| formula | symmetry | system | theory | remark | highest zone-center phonon [cm⁻¹] | measured |
|---|---|---|---|---|---|---|
| NbV4Zr | F-43m, no. 216 | ε_[111] = +0.5%, uniaxial | DFT-PBEsol | without LO-TO splitting | 310 | - |
| V2MoCr | Fm-3m | +0.75% uniaxial strain along [110] | DFT-PBEsol | without LO-TO splitting | 307 | - |
| AlO3Sr | Pm-3m, no. 221 | - | DFT-PBEsol | without LO-TO splitting | 634 | - |
| Ba3Nb2O9Sr | P-3m1, no. 164 | - | DFT-PBEsol | without LO-TO splitting | 820 | - |
| Cr2FeS4 | C2/m, no. 12 | (001) biaxial strain, ε_∥ = -2.4%, ε_⊥ = 0 | SevenNet-0 (machine-learned potential) | without LO-TO splitting | 450 | unstrained Cr2FeS4 (cubic spinel, Fd-3m): highest zone-centre phonon = 380 cm⁻¹ (single crystal, FIR reflectivity) |
| H2INa | P21/m, no. 11 | - | HSE06+D3 | without LO-TO splitting | 4344 | - |
| Au2Ga2SrY | P-3m1, no. 164 | - | DFT-PBEsol | without LO-TO splitting | 190 | - |
| L12 CrNi3 | - | - | DFT-PBEsol | without LO-TO splitting | 288 | - |
| CuTiZr2 | P4/mmm, no. 123 | - | DFT (r2SCAN) | without LO-TO splitting | 235 | - |
| Pb2CaMoO6 | C2/m | on the lattice of Ba2CaMoO6 | hybrid DFT (HSE06) | without LO-TO splitting | 765 | - |
| O6RuSrTe | P312, no. 149 | external pressure of 10 GPa | hybrid DFT (HSE06) | without LO-TO splitting | 738 | - |
| BiO4V | C2/m, no. 12 | cell parameters taken from InVO4 | hybrid DFT (HSE06) | without LO-TO splitting | 987 | unstrained BiO4V (monoclinic scheelite (clinobisvanite), C2/c): highest zone-centre phonon = 826 cm⁻¹ (powder, Raman spectroscopy) |